Calculated properties

potassium niobium sulfide K$_{4}$Nb$_{2}$S$_{11}$ in Pca2$_{1}$ / optB88-vdW / volume: 25.8 Å³/atom [lab value: volume 25.87 Å³/atom (293 K, diffraction)]
NaI in Fm-3m / revPBE+D3 / longitudinal acoustic velocity (v$_{L}$): 2.96 km s⁻¹ / shear-wave speed: 1.69 km s⁻¹ / Debye temperature (Θ$_{D}$): 173 K [lab value: longitudinal speed of sound 2.731 km/s (NaCl structure, polycrystal, derived from elastic constants and density, VRH average), transverse speed of sound 1.518 km/s (NaCl structure, polycrystal, derived from elastic constants and density, VRH average), Debye temperature 164 K (cubic, single crystal)]
Mn3B4 in Immm / revPBE / total magnetic moment per atom: 0.31 μ_B/atom
chalcopyrite CuGaTe2 in I-42d / r2SCAN+D4 / c$_{33}$: 81.1 GPa / c$_{44}$: 38.2 GPa / c$_{66}$: 38.6 GPa